According to DFT (PBE), Al8Cu3Co (space group C2, no. 5) has a N(E) within ~0.4 eV of E_F of 0.392 states/eV per atom.

At the DFT (PBEsol) level, Hg3Mg3S5Se (space group P3m1, no. 156) shows a N(E) within ~0.4 eV of E_F of 0.144 states/eV per atom.

At the rev-vdW-DF2 level, W3TaS7Se (space group P3m1, no. 156) (biaxially strained by -1.5% in the (0001) plane) shows a N(E) within ~0.4 eV of E_F of 0.181 states/eV per atom, an E_strain of 7.494 meV atom⁻¹ and an average of the two in-plane principal stresses (tension taken as positive) of -4.399 GPa.

According to DFT (r2SCAN), ordered W0.5Mo1.5N (space group P-4m2, no. 115) (P-4m2 configuration, 50% heteroatomic pairs) has a N(E) within ~0.4 eV of E_F of 0.597 states/eV per atom and an energy difference ΔE with respect to the Pmm2 ordered configuration of -0.780 meV atom⁻¹.

According to DFT (PBEsol), Zn4CuMgO6 (space group P3m1, no. 156) (remark: doubtful) has a N(E) within ~0.4 eV of E_F of 0.257 states/eV per atom.

At the SCAN level, ordered WVGe1.5Si2.5 (space group Pm, no. 6) shows a N(E) within ~0.4 eV of E_F of 0.311 states/eV per atom.

At the DFT (PBEsol) level, Co2RuO4 (space group Imma) shows a N(E) within ~0.4 eV of E_F of 0.678 states/eV per atom, an electron spin polarization in an energy window around E_F of -25.06 % and a largest single-site spin moment (m_max) of 2.289 μB.

According to DFT (PBEsol), NbTiO4 (space group Pmma, no. 51) (uniaxial strain ∥ [010]: -2.25%) (remark: doubtful: the average over energy may be far from the value at the Fermi level itself, and can even change the other way) has a N(E) within ~0.4 eV of E_F of 0.606 states/eV per atom.

At the DFT (PBEsol) level, Ga4CuCdO8 (space group F-43m, no. 216) shows a N(E) within ~0.4 eV of E_F of 0.249 states/eV per atom, an electron spin polarization in an energy window around E_F of -72.84 % and a largest single-site spin moment (m_max) of 0.590 μB.

As measured, unstrained MnN (theta-MnN, tetragonally distorted NaCl type, I4/mmm) has an ordered moment of 3.3 μB (for Mn, 300 K, neutron powder diffraction). According to WC, MnN (space group I-4m2, no. 119) (biaxially strained by +1.5% in the (001) plane) has a N(E) within ~0.4 eV of E_F of 0.858 states/eV per atom and a largest single-site spin moment (m_max) of 1.453 μB.

At the DFT (r2SCAN) level, Co6Nb7 mu phase (biaxially strained by +2% in the (0001) plane) shows a N(E) within ~0.4 eV of E_F of 0.985 states/eV per atom.

At the SCAN level, Si11C (space group Pm, no. 6) (biaxially strained by +1% in the (001) plane) shows a N(E) within ~0.4 eV of E_F of 0.041 states/eV per atom.

At the rev-vdW-DF2 level, Mo3TaTe8 (space group P-6m2, no. 187) (remark: doubtful) shows a N(E) within ~0.4 eV of E_F of 0.272 states/eV per atom.

According to DFT (PBEsol), WMo7Ir5Pt3 (space group Pm) (-1% uniaxial strain along [001]) has a N(E) within ~0.4 eV of E_F of 0.584 states/eV per atom, an E_strain of 2.342 meV atom⁻¹ and an applied uniaxial stress (σ > 0 for tension) of -4.849 GPa.

According to optB88-vdW, Bi3Sn2Ag3Au7 (space group P3m1, no. 156) (under 4.5 GPa) has a N(E) within ~0.4 eV of E_F of 0.340 states/eV per atom.

At the DFT (PBEsol) level, SnNaS2 (space group Imma, no. 74) shows a N(E) within ~0.4 eV of E_F of 0.261 states/eV per atom and an energy difference ΔE with respect to the R-3m ordered configuration of -8.773 meV atom⁻¹.